Task: estimate the DFT-PBE result for Fe<sub>3</sub>La<sub>2</sub>Ru<sub>3</sub>Si<sub>4</sub> [P2/m] (uniaxially strained by -1% along [010]).
Answer: net magnetic moment μ 0.3 μB per atom

Q: What does DFT-PBEsol give for RuCo5Ni [Cm] (+2.4% uniaxial strain along [010])?
A: The net magnetic moment μ is 1.2 μB per atom.

Task: estimate the PBE+U result for GdIrSn [Pnma].
Answer: net magnetic moment μ 2.4 μB per atom

Q: What does DFT-PBEsol give for L21 AlFe<sub>2</sub>Mn (remark: not the ground state)?
A: The net magnetic moment μ is 0.5 μB per atom.
When it is measured, the saturation moment per atom is 0.33 μB (spontaneous magnetisation).

Q: What does DFT (LDA) give for cobalt monoaluminide (CoAl) [Pmm2] (starting from the Pm structure)?
A: The net magnetic moment μ is 0.3 μB per atom.

Task: estimate the revPBE result for perovskite TiFeO3 [Pnma] (remark: not the ground state).
Answer: net magnetic moment μ 0.8 μB per atom

Q: What does PBE+U give for Co<sub>2</sub>GdSn<sub>4</sub> [Pnma]?
A: The net magnetic moment μ is 1.0 μB per atom.

Task: estimate the DFT-PBEsol result for a sheet of FeI2 (+0.5% biaxial strain in its plane) (remark: not the ground state).
Answer: net magnetic moment μ 1.3 μB per atom

Q: What does PBE+U give for CrFMg<sub>3</sub>O<sub>4</sub> [I4/mcm]?
A: The net magnetic moment μ is 0.0 μB per atom.

Task: estimate the DFT-PBEsol result for IrMn [C2/m] (under biaxial strain of -1.5% in the (001) plane).
Answer: net magnetic moment μ 0.0 μB per atom

Q: What does vdW-DF give for FeCo2Ni3 [P4mm]?
A: The net magnetic moment μ is 1.3 μB per atom.

Q: What does DFT-PBEsol give for CoFe [R-3m] (remark: doubtful)?
A: The net magnetic moment μ is 1.9 μB per atom.
In the lab, CoFe (CuZn type, Pm-3m) shows a saturation moment per atom of 2.35 μB (0 K, ordered state).